DFT-r2SCAN predicts that Ti3SiC2 in P6_3/mmc has a G of 148 GPa, an elastic modulus of 354 GPa, a Poisson ratio of 0.20, a density of 4.51 g cm⁻³, a bulk modulus of 193 GPa and a universal anisotropy factor AU of 0.02. When Ti3SiC2 (P63/mmc) is measured, the shear modulus is 139 GPa, the Young's modulus is 343 GPa (300 K, resonant ultrasound spectroscopy), the Poisson's ratio is 0.2 (298 K), the density is 4.51 g/cm³ (theoretical (fully dense)) and the bulk modulus is 206 GPa (MAX phase).
DFT-r2SCAN gives Sr2MgPd3Al4 in P-4m2 a G of 18.4 GPa, an elastic modulus of 50.8 GPa, a Poisson ratio of 0.38, a density of 4.96 g cm⁻³, a bulk modulus of 70.7 GPa and a universal anisotropy factor AU of 2.2.
r2SCAN+rVV10 gives VCrMn2Te6 in R3 a G of 27.1 GPa, an elastic modulus of 70.3 GPa, a Poisson ratio of 0.30, a density of 6.38 g cm⁻³, a bulk modulus of 58.1 GPa and a universal anisotropy factor AU of 0.22.
DFT-r2SCAN gives Mg2HfTiRh4 in P4/mmm a G of 83.9 GPa, an elastic modulus of 217 GPa, a Poisson ratio of 0.29, a density of 9.40 g cm⁻³, a bulk modulus of 175 GPa and a universal anisotropy factor AU of 0.01.
DFT-r2SCAN gives MnRuPtAl in F-43m a G of 107 GPa, an elastic modulus of 274 GPa, a Poisson ratio of 0.28, a density of 11.3 g cm⁻³, a bulk modulus of 206 GPa and a universal anisotropy factor AU of 0.27.
DFT-r2SCAN predicts that WCu6SiS8 in P6_3mc has a G of 28.5 GPa, an elastic modulus of 75.0 GPa, a Poisson ratio of 0.32, a density of 4.77 g cm⁻³, a bulk modulus of 67.9 GPa and a universal anisotropy factor AU of 0.10.
DFT-r2SCAN gives ZnBa8Ge2 in C2/m a G of 9.7 GPa, an elastic modulus of 24.0 GPa, a Poisson ratio of 0.24, a density of 4.58 g cm⁻³, a bulk modulus of 15.1 GPa and a universal anisotropy factor AU of 0.34.
DFT-r2SCAN predicts that AgMg2Y in Cmcm has a G of 18.4 GPa, an elastic modulus of 49.6 GPa, a Poisson ratio of 0.35, a density of 4.37 g cm⁻³, a bulk modulus of 54.6 GPa and a universal anisotropy factor AU of 6.6.
DFT-r2SCAN predicts that IrAuS2 in R-3m has a G of 40.7 GPa, an elastic modulus of 111 GPa, a Poisson ratio of 0.36, a density of 9.79 g cm⁻³, a bulk modulus of 123 GPa and a universal anisotropy factor AU of 2.1.
DFT-r2SCAN gives CsTlB2H8 in R-3m a G of 6.7 GPa, an elastic modulus of 17.4 GPa, a Poisson ratio of 0.30, a density of 3.48 g cm⁻³, a bulk modulus of 14.7 GPa and a universal anisotropy factor AU of 2.5.
r2SCAN+U gives VNaRb2F6 in R-3m a G of 27.2 GPa, an elastic modulus of 68.7 GPa, a Poisson ratio of 0.26, a density of 3.96 g cm⁻³, a bulk modulus of 47.9 GPa and a universal anisotropy factor AU of 0.01. In experiments on VNaRb2F6 (elpasolite, Fm-3m), the density is 3.92 g/cm³ (powder).
DFT-r2SCAN gives Er5Au2Bi in I4/mcm a G of 27.6 GPa, an elastic modulus of 73.1 GPa, a Poisson ratio of 0.32, a density of 11.5 g cm⁻³, a bulk modulus of 69.5 GPa and a universal anisotropy factor AU of 0.77.
DFT-r2SCAN predicts that La3Pd4In2 in C2/m has a G of 22.8 GPa, an elastic modulus of 62.2 GPa, a Poisson ratio of 0.37, a density of 8.29 g cm⁻³, a bulk modulus of 76.1 GPa and a universal anisotropy factor AU of 0.45.
DFT-r2SCAN gives Hf3Mn2Pt in P4/mmm a G of 83.3 GPa, an elastic modulus of 217 GPa, a Poisson ratio of 0.30, a density of 14.2 g cm⁻³, a bulk modulus of 184 GPa and a universal anisotropy factor AU of 0.32.
DFT-r2SCAN gives RhSc2Y in Pnma a G of 18.6 GPa, an elastic modulus of 51.2 GPa, a Poisson ratio of 0.38, a density of 5.03 g cm⁻³, a bulk modulus of 69.6 GPa and a universal anisotropy factor AU of 2.9.
r2SCAN+rVV10 gives Ca2GeS4 in Fddd a G of 20.7 GPa, an elastic modulus of 54.8 GPa, a Poisson ratio of 0.32, a density of 2.70 g cm⁻³, a bulk modulus of 51.1 GPa and a universal anisotropy factor AU of 0.55. Experiment gives Ca2GeS4 (orthorhombic, Pnma) a density of 2.58 g/cm³.
r2SCAN+U gives VCdO3 in Pnma a G of 34.2 GPa, an elastic modulus of 91.6 GPa, a Poisson ratio of 0.34, a density of 5.22 g cm⁻³, a bulk modulus of 88.8 GPa and a universal anisotropy factor AU of 0.34.
r2SCAN+rVV10 predicts that Zr2SeS3 in C2/m has a G of 18.1 GPa, an elastic modulus of 46.1 GPa, a Poisson ratio of 0.27, a density of 4.09 g cm⁻³, a bulk modulus of 25.5 GPa and a universal anisotropy factor AU of 14.
DFT-r2SCAN predicts that PtRuScY in P4mm has a G of 59.4 GPa, an elastic modulus of 156 GPa, a Poisson ratio of 0.31, a density of 9.62 g cm⁻³, a bulk modulus of 136 GPa and a universal anisotropy factor AU of 0.16.
DFT-r2SCAN predicts that CuSbSe in Pnma has a G of 24.6 GPa, an elastic modulus of 64.7 GPa, a Poisson ratio of 0.31, a density of 5.90 g cm⁻³, a bulk modulus of 58.0 GPa and a universal anisotropy factor AU of 0.89.
DFT-r2SCAN predicts that GaCo2Sr in P6_3/mmc has a G of 29.0 GPa, an elastic modulus of 76.8 GPa, a Poisson ratio of 0.33, a density of 5.62 g cm⁻³, a bulk modulus of 69.0 GPa and a universal anisotropy factor AU of 8.0.
DFT-r2SCAN gives Pd6TiMg5 in Cmmm a G of 29.4 GPa, an elastic modulus of 81.0 GPa, a Poisson ratio of 0.38, a density of 7.11 g cm⁻³, a bulk modulus of 110 GPa and a universal anisotropy factor AU of 6.2.
r2SCAN+U+rVV10 gives MgMn3Cl8 in R-3m a G of 13.1 GPa, an elastic modulus of 33.3 GPa, a Poisson ratio of 0.27, a density of 2.88 g cm⁻³, a bulk modulus of 20.8 GPa and a universal anisotropy factor AU of 2.9.
r2SCAN+rVV10 gives C6H10N8O12Sr in C2/c a G of 11.3 GPa, an elastic modulus of 30.2 GPa, a Poisson ratio of 0.33, a density of 2.19 g cm⁻³, a bulk modulus of 27.0 GPa and a universal anisotropy factor AU of 2.8.
DFT-r2SCAN predicts that Pt5ZrSb in P4/mmm has a G of 53.4 GPa, an elastic modulus of 147 GPa, a Poisson ratio of 0.37, a density of 15.9 g cm⁻³, a bulk modulus of 192 GPa and a universal anisotropy factor AU of 0.89.
r2SCAN+U gives MoCoSr2O6 in P2_1/c a G of 64.0 GPa, an elastic modulus of 168 GPa, a Poisson ratio of 0.31, a density of 5.71 g cm⁻³, a bulk modulus of 147 GPa and a universal anisotropy factor AU of 0.23.
r2SCAN+rVV10 gives InSiSe3 in P-31m a G of 18.6 GPa, an elastic modulus of 46.9 GPa, a Poisson ratio of 0.26, a density of 5.05 g cm⁻³, a bulk modulus of 26.0 GPa and a universal anisotropy factor AU of 4.4.
DFT-r2SCAN predicts that V2Nb2C3 in C2/m has a G of 145 GPa, an elastic modulus of 361 GPa, a Poisson ratio of 0.24, a density of 6.73 g cm⁻³, a bulk modulus of 235 GPa and a universal anisotropy factor AU of 0.59.
r2SCAN+rVV10 predicts that Bi2Ba6SbP in P2_1/c has a G of 10.1 GPa, an elastic modulus of 26.8 GPa, a Poisson ratio of 0.33, a density of 5.05 g cm⁻³, a bulk modulus of 24.9 GPa and a universal anisotropy factor AU of 0.55.
DFT-r2SCAN predicts that Rh4La2Ge3Si in P-4m2 has a G of 49.0 GPa, an elastic modulus of 132 GPa, a Poisson ratio of 0.35, a density of 8.46 g cm⁻³, a bulk modulus of 142 GPa and a universal anisotropy factor AU of 0.14.
r2SCAN+rVV10 predicts that PbNa2Br4 in Cmmm has a G of 9.6 GPa, an elastic modulus of 24.1 GPa, a Poisson ratio of 0.26, a density of 4.49 g cm⁻³, a bulk modulus of 16.4 GPa and a universal anisotropy factor AU of 0.30.
DFT-r2SCAN gives La2Au6Si3 in P-62m a G of 29.7 GPa, an elastic modulus of 81.5 GPa, a Poisson ratio of 0.37, a density of 11.3 g cm⁻³, a bulk modulus of 104 GPa and a universal anisotropy factor AU of 0.68.